Formula & Symmetry & Case & Functional & Remark & Calculated widest gap near the Fermi level [eV] & Calculated gap between filled and empty levels [eV] & experimental value \\
\hline
WMoSe4 & P-6m2 & I substituting for Se (next to 3 W), 1 in 16 & r2SCAN+rVV10 & - & 0.649 & 0.000 & Mo0.5W0.5Se2 (monolayer, P63/mmc): optical gap 1.57 eV (monolayer, 300 K, photoluminescence) \\
Ga2BiSe4 & P4/nnc & - & PBE0 & - & 3.496 & 3.496 & - \\
2H-molybdenum disulfide & P6_3/mmc & W-on-Mo substitution, biaxial ε∥ = +1.5% on (0001), doping level 1/8 & vdW-DF2 & doubtful: it relaxed to a cell whose proportions differ from the given one's by over 8% & 1.049 & 1.049 & - \\
cubic calcium zirconate & - & - & DFT-r2SCAN & - & 3.879 & 3.879 & - \\
trigonal Ga2InN3 & P3m1 & neutral N vacancy (site 3 of 6), supercell of 36 atoms & DFT-PBE & - & 0.680 & 0.000 & - \\
rhombohedral KS2Y & R-3m & - & r2SCAN0 & - & 4.299 & 4.299 & KS2Y (R-3m): band gap 4.01 eV (doped, band edge in photoluminescence excitation) \\
trigonal Cu2GaInO4 & P-3m1 & - & DFT-HSE06 & - & 1.928 & 1.928 & - \\
Al4CO4 & Cmc21 & - & DFT-PBEsol & - & 3.770 & 3.770 & - \\
orthorhombic O4SiSn & Cmmm & neutral O interstitial, supercell of 24 atoms & DFT-PBE & - & 1.998 & 1.998 & - \\
hexagonal BN (boron nitride) & P-6m2 & S-on-N substitution (site 2 of 2), 1/18 substitution & mBJ & - & 3.388 & 1.657 & undoped BN (P-6m2): optical gap 6.04 eV (deep-UV cryogenic micro-photoluminescence of the exciton) \\
BiCuSeO & P4/nmm & - & HSE03 & - & 1.169 & 1.169 & band gap 0.8 eV (ZrSiCuAs type, approximate) \\
rhombohedral MgO2Zn & R3m & neutral O vacancy (next to 3 Mg and 1 Zn), supercell of 28 atoms & DFT-PBEsol & - & 1.922 & 1.922 & Mg0.5Zn0.5O (alloy): band gap 4.5 eV (film) \\
triclinic Ge2Sb4SeTe7 & P1 & - & HSE06@PBE & - & 0.438 & 0.438 & - \\
tetragonal SrTiO3 (strontium titanate) & P4/mmm & at a (001) biaxial strain of +1.5% & PBE0 & - & 4.019 & 4.019 & unstrained SrTiO3 (perovskite, Pm-3m): band gap 3.3 eV \\
trigonal F3LiNa2 & P-3m1 & Mn-on-Li substitution, 1/4 substitution & TPSS & doubtful: the moment doesn't fit the electron count, so bands are partly filled on this k-mesh & 3.421 & 0.000 & - \\
monoclinic Ge5N8Si & Pm & - & HSE06@PBE & - & 3.703 & 3.703 & - \\
monoclinic Mo4SSe4Te3 & Pm & - & DFT (LDA) & - & 0.620 & 0.620 & - \\
Cd4S3Se & Pmm2 & - & DFT (LDA) & - & 0.570 & 0.570 & - \\
rhombohedral MgO6Sn2Zn & R3 & In-on-Sn substitution (site 2 of 2), 1/8 substitution & DFT-PBE & - & 1.758 & 0.000 & - \\
orthorhombic AuLiO & Cmme & neutral Li vacancy, supercell of 24 atoms & DFT-PBEsol & - & 1.351 & 0.000 & - \\
Bi5SbTe9 & - & ultrathin sheet & HSE06@PBE & - & 1.298 & 1.298 & - \\
tetragonal SrF2 (strontium fluoride) & I4/mmm & at a (001) biaxial strain of -2.25% & mBJ & - & 10.91 & 10.91 & - \\
cubic BaO6SrTiZr & F-43m & Ta-on-Ti substitution, 1/4 substitution & DFT-PBEsol & - & 2.544 & 0.000 & - \\
pyrite FeS2 & Pa-3 & neutral Fe-on-S antisite, 24-atom cell & DFT-r2SCAN & - & 0.686 & 0.686 & - \\